- Sc$_2$InAlN$_4$ (scandium indium aluminum nitride) (C2/m, No. 12): GGA-PBE (remark: without LO-TO splitting) highest-frequency Γ mode without LO–TO splitting 635 cm^-1
- W$_3$MoS$_8$ (tungsten molybdenum sulfide) (Pm, No. 6): r²SCAN (remark: doubtful: it includes the strain energy of another functional's geometry) formation energy -0.73 eV atom⁻¹
- Pt$_2$AgCu intermetallic (Fm-3m, No. 225): EAM (force field) (remark: without LO-TO splitting) highest-frequency Γ mode without LO–TO splitting 167 cm^-1
- GdLaPd$_4$ intermetallic (F-43m, No. 216), +2% isotropic strain within the (001) plane: GGA-PBEsol (remark: doubtful) DOS within ~0.2 eV of E$_F$ 0.466 states/eV per atom, spin polarization ratio near the Fermi energy -30.68 %
- CaF2 (Pmc21), +2.25% shear strain between [100] and [010]: GGA-PBE computed band-gap energy 6.25 eV [experimental value: unstrained CaF2 (Fm-3m): band gap 12.6 eV]
- TiZrTe$_4$ (titanium zirconium telluride) (P2/m, No. 10), ε_[010] = +1.2%, uniaxial: rev-vdW-DF2 unit cell dimension a 6.554 Å, b 3.884 Å, lattice parameter c 6.673 Å, D$_{calc}$ 6.350 g/cm^3, mean nearest-neighbor separation 2.812 Å, min. Ti–1NN distance 2.797 Å [experimental value: TiZrTe4 (P2/m): c = 6.55 Å (X-ray diffraction, on the paper's own axes)]
- Ga4Al2NAs5 (P3m1): GFN1-xTB (tight binding) (remark: without LO-TO splitting) highest-frequency Γ mode without LO–TO splitting 437 cm^-1
- AuCu$_3$Sn$_4$ intermetallic (C2/m, No. 12), under +3% shear between [010] and [100]: PW91 computed band-gap energy 0.00 eV
- SnSi$_3$CGe$_3$ (Pm, No. 6), +3% isotropic strain within the (001) plane: r²SCAN first-shell Sn bond distance (max.) 2.263 Å, ε$_⊥$ (normal to the (001) plane) -1.246 %
- CrB-type vanadium monoboride (Cmcm, No. 63), -0.75% isotropic strain within the (001) plane: SCAN DOS within ~0.2 eV of E$_F$ 0.279 states/eV per atom, average electron speed at the Fermi level 4.059 10⁵ m/s
- Hf$_2$Zr$_3$Se$_{10}$ (hafnium zirconium selenide) (C2/m, No. 12), ε_[010] = +0.75%, uniaxial: PET-OMAD-S (machine-learned potential) atomic volume 21.2 Å³/atom
- ZrMoN$_2$ (zirconium molybdenum nitride) (P-3m1, No. 164), -4.5% isotropic strain within the (0001) plane: GGA-PBE DOS within ~0.2 eV of E$_F$ 0.270 states/eV per atom, strain energy E$_s$ 84.73 meV/atom, mean biaxial stress (tension positive) -29.29 GPa
- La (Im-3m), at 1 GPa: DFT-LDA atomic volume 32.5 Å³/atom [experimental value: La (Fm-3m) at ambient pressure: volume 37.13 Å³/atom (diffraction)]
- Ga$_2$AlN$_3$ (gallium aluminum nitride) (P3m1, No. 156): GGA-PBEsol atomic volume 11.1 Å³/atom
- Ni$_3$Ag$_2$Cu$_3$In$_4$ intermetallic (P3m1, No. 156): MACE-MPA-0 (machine-learned potential) (remark: without LO-TO splitting) highest-frequency Γ mode without LO–TO splitting 198 cm^-1
- Si$_2$GeO$_6$ (C222, No. 21), +3% equibiaxial strain in (001), other strain components zero: GGA-PBE mean nearest-neighbor separation 1.660 Å, min. Si–1NN distance 1.646 Å, first-shell Si bond distance (max.) 1.647 Å
- In$_4$TeSe$_2$S (P3m1, No. 156), P3m1 ordered phase, 25% dissimilar pairs: PBE+D3(BJ) unit cell dimension a 4.065 Å, lattice parameter c 16.74 Å, D$_{calc}$ 5.384 g/cm^3, mean nearest-neighbor separation 2.678 Å
- PbSi$_5$N$_8$ (Pm, No. 6): r²SCAN computed band-gap energy 1.86 eV
- In$_6$P$_5$As (C222, No. 21): GGA-PBE (remark: doubtful: the gap is so narrow that the bands may be inverted) hole conductivity effective mass (directional harmonic mean) 0.062 mₑ
- Zn$_2$SnGeO$_6$ (R3, No. 146): rigid-ion Morse (force field) bulk elastic modulus 210 GPa
- B2 AlRu: GGA-PBE DOS within ~0.2 eV of E$_F$ 0.820 states/eV per atom, average electron speed at the Fermi level 5.402 10⁵ m/s, Drude plasma energy ħω_p averaged over directions 7.720 eV, product of resistivity and electron mean free path, averaged over directions 5.593 10⁻¹⁶ Ω m²
- rhombohedral BiFeO3 (R3c), +0.75% biaxial strain in the (0001) plane: GGA-PBEsol m$_e$* 4.31 mₑ
- Sc4IrCuZn2 (R-3m), on the lattice of Lu4IrCuZn2: GGA-PBEsol DOS within ~0.2 eV of E$_F$ 0.594 states/eV per atom
- CuTeMoO$_6$, 2D sheet: GGA-PBEsol net magnetization 0.11 μB per atom
- tellurium-I, -4.5% strain along [1-100], no Poisson relaxation: PBE+D3(BJ) uniaxial stress (+ tensile, − compressive) -3.205 GPa
- Na2SrSnO4 (P-6m2), +0.8% uniaxial strain along [0001]: GGA-PBE atomic volume 16.6 Å³/atom
- Pd$_2$Ge (palladium germanide) (Pnma, No. 62): DFT-LDA DOS within ~0.4 eV of E$_F$ 0.245 states/eV per atom
- Si$_4$Ge$_3$C (P-43m, No. 215): PET-OMAD-S (machine-learned potential) formation energy 0.16 eV atom⁻¹
- GeSnSSe$_3$, 2D sheet, with the lattice vectors of TiSnSSe$_3$: r²SCAN (remark: doubtful) IP 5.70 eV
- WS$_3$ (tungsten trisulphide) (P4/nmm, No. 129): GGA-PBE D$_{calc}$ 3.518 g/cm^3, mean nearest-neighbor separation 2.227 Å, unit cell dimension a 6.368 Å, mean radius of the first coordination shell around the sulfur site 2.287 Å
- FeNbO$_4$ (iron orthoniobate) (Cmmm, No. 65): r²SCAN (remark: not the ground state; doubtful: it includes the strain energy of another functional's geometry) formation energy -2.35 eV atom⁻¹
- TiCoGe (titanium cobalt germanide) (P-62m, No. 189), +2.4% isotropic strain within the (11-20) plane: GGA-PBE computed band-gap energy 0.00 eV